At the LAK level, AlAs (+1.5% uniaxial strain along [001]) shows a volume of 23.7 Å³ per atom. As measured, unstrained AlAs (F-43m) has a volume of 22.67 Å³/atom (diffraction). At the r2SCAN meta-GGA level, fluorite-type AuGa2 (+3% biaxial strain in the (001) plane) shows a volume of 19.2 Å³ per atom. When unstrained AuGa2 (Fm-3m) is measured, the volume is 18.57 Å³/atom (diffraction). According to GGA-PBEsol, MoWC2 (P-6m2) (on the lattice of TaWC2) has a mean distance to the nearest neighbour of 2.220 Å and a mean distance from the Mo site to its 6 nearest neighbours of 2.221 Å. According to SCAN, cubic perovskite KTaO3 (-3.6% biaxial strain in the (001) plane, other dimensions held) (remark: doubtful) has a hole mass (harmonic mean over directions) of 1.402 m_e. At the GGA-PBEsol level, K2CuBr4 (P4/mmm) (remark: doubtful) shows a magnetic moment of 0.08 μB per atom. At the GGA-PBEsol level, cubic Laves phase ZrW2 (-0.5% biaxial strain in the (110) plane) shows a phonon-limited resistivity at 300 K of 11.3 μΩ cm. According to SCAN, BAl2PAs2 (P3m1) (remark: doubtful: it includes the strain energy of another functional's geometry) has a formation energy of -0.30 eV per atom. At the GGA-PBEsol level, NaNCO (R3m) (-0.75% biaxial strain in the (0001) plane) shows a hole mass (harmonic mean over directions) of 2.405 m_e, an energy relative to the unstrained cell of 0.344 meV/atom and a mean in-plane stress, positive in tension of -0.301 GPa.